DFT results

Crystal & Symmetry & lab value & Theory & Result \\
\hline
monoclinic WTl$_2$RbF$_6$ & C2/m & - & HSE06 & sizes of the largest moments within atomic spheres (W) 1.49 μB \\
monoclinic Mo$_2$TiBa$_3$O$_9$ & C2 & - & HSE06 & sizes of the largest moments within atomic spheres (Mo) 0.98 μB \\
triclinic CoV$_3$P$_4$O$_{16}$ & P1 & - & HSE06 & sizes of the largest moments within atomic spheres (Co) 2.58 μB; sizes of the largest moments within atomic spheres (V) 1.53 μB \\
Cu2V2O7 & Fdd2 & ordered moment = 0.84 μB (for Cu, 5 K, neutron powder diffraction) & HSE06 & sizes of the largest moments within atomic spheres (Cu) 0.75 μB \\
triclinic AgNiS$_2$O$_8$ & P$\bar{1}$ & - & HSE06 & sizes of the largest moments within atomic spheres (Ni) 1.74 μB; sizes of the largest moments within atomic spheres (Ag) 0.42 μB; sizes of the largest moments within atomic spheres (O) 0.11 μB \\
monoclinic TiCs$_3$Te$_3$ & C2/m & - & HSE06 & sizes of the largest moments within atomic spheres (Ti) 0.69 μB \\
LaNiO3 & P4/mbm & - & HSE06 & sizes of the largest moments within atomic spheres (Ni) 1.18 μB \\
chrysoberyl-type Cr$_2$BeO$_4$ & - & ordered moment = 1.55 μB (for Cr, 4.2 K, Cr I site) & HSE06 & sizes of the largest moments within atomic spheres (Cr) 2.48 μB \\
orthorhombic Ti$_2$Eu$_3$O$_5$ & Immm & - & HSE06 & sizes of the largest moments within atomic spheres (Eu) 6.78 μB; sizes of the largest moments within atomic spheres (Ti) 0.15 μB \\
monoclinic Sr$_{2}$Cu(BO$_{3}$)$_{2}$ & #12 & - & HSE06 & sizes of the largest moments within atomic spheres (Cu) 0.73 μB \\
orthorhombic MoHf$_2$CeO$_8$ & Cmmm & - & HSE06 & sizes of the largest moments within atomic spheres (Mo) 1.08 μB \\
Ba4SrU3O12 & C2 & - & HSE06 & sizes of the largest moments within atomic spheres (U) 1.56 μB \\
cubic CeAgCs$_2$Cl$_6$ & Fm$\bar{3}$m & - & HSE06 & sizes of the largest moments within atomic spheres (Ce) 0.98 μB \\
triclinic CoLi$_2$Fr$_2$O$_4$ & P$\bar{1}$ & - & HSE06 & sizes of the largest moments within atomic spheres (Co) 3.04 μB; sizes of the largest moments within atomic spheres (O) 0.46 μB \\
monoclinic NH$_4$WCl$_6$ & C2/c & - & HSE06 & sizes of the largest moments within atomic spheres (W) 0.60 μB \\
cubic HgFr$_2$F$_6$ & Fm$\bar{3}$m & - & HSE06 & sizes of the largest moments within atomic spheres (Hg) 0.59 μB; sizes of the largest moments within atomic spheres (F) 0.24 μB \\